Q: What does DFT-PBE give for BaAl2HfO6 (space group P4/mmm, No. 123)?
A: The density is 7.234 g/cm³, the mean distance to the nearest neighbour is 2.011 Å, the lattice constant a is 3.771 Å, the lattice constant c is 7.519 Å and the mean distance from the Al site to its 6 nearest neighbours is 1.893 Å.

Task: estimate the PW91 result for PdNiGe2 (space group Pmc21, No. 26) (-2.25% [010] uniaxial strain, lateral dimensions fixed).
Answer: density of states within about 0.2 eV of the Fermi level 0.245 states/eV per atom

Task: estimate the DFT-PBE result for cotunnite-type barium iodide ((001)-plane biaxial strain: +3%).
Answer: volume 46.0 Å³ per atom
Experiment gives unstrained BaI2 (Pnma) a volume of 42.18 Å³/atom (diffraction).

Q: What does MACE-MPA-0 (machine-learned potential) give for AlCu2InO4 (space group C2/m)?
A: The shear modulus (Hill average) is 51.74 GPa, the Young's modulus (Hill average) is 138.3 GPa, the Poisson's ratio (Hill average) is 0.336, the longitudinal speed of sound in a polycrystal is 6.111 km/s, the transverse speed of sound in a polycrystal is 3.036 km/s and the elastic Debye temperature is 439.3 K.

Task: estimate the PET-MAD-S 1.6 (machine-learned potential) result for GeSi2 (space group C2/m, No. 12) ((001)-plane biaxial strain: -3%).
Answer: lowest optical phonon at the zone centre (negative if imaginary) 107.5 cm⁻¹

Task: estimate the r²SCAN+rVV10 result for Sn2S3Se (space group Cm) (at 3 GPa).
Answer: hole mass (harmonic mean over directions) 0.970 m_e

Task: estimate the DFT-PBE result for Mn2PtPd (space group Pmmm, No. 47) (+3.6% [100] uniaxial strain, lateral dimensions fixed).
Answer: largest spin moment on one atom 3.857 μB
Experimentally, unstrained Mn2PtPd (L1_0 (CuAu-I type), Pt/Pd disordered, P4/mmm) has an ordered moment of 4.093 μB (for Mn, 296 K, neutron powder diffraction).

Task: estimate the DFT-PBE result for NiAs-type MoN (space group P63/mmc) (-1.5% uniaxial strain along [0001]).
Answer: mean transverse strain 0.432 %

Task: estimate the CHGNet 0.3.0 (machine-learned potential) result for SnWO5 (space group I4mm, No. 107) (remark: without LO-TO splitting).
Answer: highest zone-center phonon 930 cm⁻¹

Q: What does PET-OMat-S (machine-learned potential) give for ZrNbTi2Ge2Si6 (space group C2, No. 5)?
A: The bulk modulus is 132 GPa.

Q: What does revTPSS give for K4SnP2 (space group R-3m)?
A: The density of states within about 0.2 eV of the Fermi level is 0.808 states/eV per atom.

Task: estimate the DFT (LDA) result for w-BN (space group P63mc) (-1.2% uniaxial strain along [1-100]).
Answer: electron effective mass 0.41 electron masses

Q: What does HSE06@PBE give for Tl2As2HfS6 (space group P-3, No. 147)?
A: The calculated smallest direct gap is 2.651 eV.

Task: estimate the MACE-MPA-0 (machine-learned potential) result for ordered Sr0.5Ca0.5HfO3 (space group Fm-3m, No. 225).
Answer: lowest optical phonon at the zone centre (negative if imaginary) -205.6 cm⁻¹

Q: What does DFT-PBE give for a sheet of MoSe2?
A: The mean distance to the nearest neighbour is 2.541 Å, the height between the outermost atoms is 3.339 Å, the lattice constant a is 3.317 Å and the mean distance from the Se site to its 3 nearest neighbours is 2.541 Å.

Task: estimate the PBEsol+D3(BJ) result for ordered In0.5Ga0.5N (space group I-42d, No. 122).
Answer: calculated band gap 0.31 eV
In the lab, In0.5Ga0.5N (alloy, wurtzite, P63mc) shows a band gap of 1.75 eV (film, 295 K, optical absorption).